MnCoPd (I4mm)
functional: PET-OMat-S (machine-learned potential)
remark: without LO-TO splitting
highest optical phonon frequency at Γ: 237 1/cm

trigonal ordered Si0.5Ge0.5 (No. 156), +0.75% uniaxial strain along [0001]
functional: Tersoff (force field)
remark: without LO-TO splitting
highest optical phonon frequency at Γ: 509 1/cm
measured: Si0.5Ge0.5 (diamond-type random alloy, Fd-3m): highest zone-centre phonon = 490 cm⁻¹ (film, 300 K, Raman scattering)

CaC2-type LaC2
functional: PET-OMat-S (machine-learned potential)
remark: without LO-TO splitting
highest optical phonon frequency at Γ: 1645 1/cm

orthorhombic SiO2 (No. 74), +1.6% biaxial strain in the (100) plane, other dimensions held
functional: CHGNet 0.3.0 (machine-learned potential)
remark: without LO-TO splitting
highest optical phonon frequency at Γ: 1147 1/cm
measured: unstrained SiO2 (P42/mnm): highest zone-centre phonon = 966.2 cm⁻¹ (Raman)

α-PbF2
functional: PBEsol
remark: without LO-TO splitting
highest optical phonon frequency at Γ: 349 1/cm
measured: PbF2 (Fm-3m): highest zone-centre phonon = 257 cm⁻¹ (300 K, Raman scattering)

Ta2VN3 (Pmn21)
functional: PET-OMat-S (machine-learned potential)
remark: without LO-TO splitting
highest optical phonon frequency at Γ: 680 1/cm

orthorhombic BN (No. 42)
functional: LDA
remark: without LO-TO splitting
highest optical phonon frequency at Γ: 1419 1/cm
measured: BN (hexagonal, AA' stacking, P63/mmc): highest zone-centre phonon = 1366 cm⁻¹ (Raman spectroscopy)

grattarolaite (Fe3PO7) (No. 160), -0.75% biaxial strain in the (0001) plane
functional: PBEsol
remark: not the ground state; without LO-TO splitting
highest optical phonon frequency at Γ: 1023 1/cm

β-Si3N4, +1.6% biaxial strain in the (11-20) plane
functional: PBEsol
remark: without LO-TO splitting
highest optical phonon frequency at Γ: 1015 1/cm
measured: unstrained Si3N4 (P63/m): highest zone-centre phonon = 1047 cm⁻¹ (Raman)

GeSiO4 (Cmmm), -1% uniaxial strain along [100]
functional: PBE
remark: without LO-TO splitting
highest optical phonon frequency at Γ: 856 1/cm

GeSi3 (R3m), -1.5% biaxial strain in the (0001) plane
functional: GFN1-xTB (tight binding)
remark: without LO-TO splitting
highest optical phonon frequency at Γ: 465 1/cm
measured: Si0.75Ge0.25 (diamond-type random alloy, Fd-3m): highest zone-centre phonon = 502 cm⁻¹ (film, 300 K, Raman scattering)

PbSi7C8 (P3m1)
functional: SevenNet-0 (machine-learned potential)
remark: without LO-TO splitting
highest optical phonon frequency at Γ: 841 1/cm

MoS2, ultrathin sheet, -0.5% uniaxial strain along a shortest lattice vector
functional: LDA
remark: without LO-TO splitting
highest optical phonon frequency at Γ: 479 1/cm

orthorhombic Ga4PAs2Sb (No. 38)
functional: PET-OMat-S (machine-learned potential)
remark: without LO-TO splitting
highest optical phonon frequency at Γ: 315 1/cm

IrNi2Cu2 (I4/mmm)
functional: PET-OMat-S (machine-learned potential)
remark: without LO-TO splitting
highest optical phonon frequency at Γ: 269 1/cm

orthorhombic BC2As (No. 25), +1% biaxial strain in the (100) plane
functional: PBEsol
remark: without LO-TO splitting
highest optical phonon frequency at Γ: 932 1/cm

hexagonal CoPd (No. 187), -1.5% uniaxial strain along [0001]
functional: EAM (force field)
remark: without LO-TO splitting
highest optical phonon frequency at Γ: 273 1/cm

rhombohedral CuBiTe2 (No. 160)
functional: PET-OMat-S (machine-learned potential)
remark: without LO-TO splitting
highest optical phonon frequency at Γ: 170 1/cm

orthorhombic GeZr3O8 (No. 47)
functional: MACE-MPA-0 (machine-learned potential)
remark: without LO-TO splitting
highest optical phonon frequency at Γ: 649 1/cm

hexagonal Ti3Sn3N8 (No. 174)
functional: PBE
remark: without LO-TO splitting
highest optical phonon frequency at Γ: 793 1/cm

InBeN (Cmce)
functional: PET-MAD-S 1.6 (machine-learned potential)
remark: without LO-TO splitting
highest optical phonon frequency at Γ: 1065 1/cm

hexagonal In2CO (No. 187)
functional: MACE-MPA-0 (machine-learned potential)
remark: without LO-TO splitting
highest optical phonon frequency at Γ: 310 1/cm

tetragonal PbBeS2 (No. 140)
functional: PBE
remark: without LO-TO splitting
highest optical phonon frequency at Γ: 472 1/cm

orthorhombic WMo2Si6 (No. 21), -4.5% uniaxial strain along [010]
functional: PET-OMAD-S (machine-learned potential)
remark: without LO-TO splitting
highest optical phonon frequency at Γ: 447 1/cm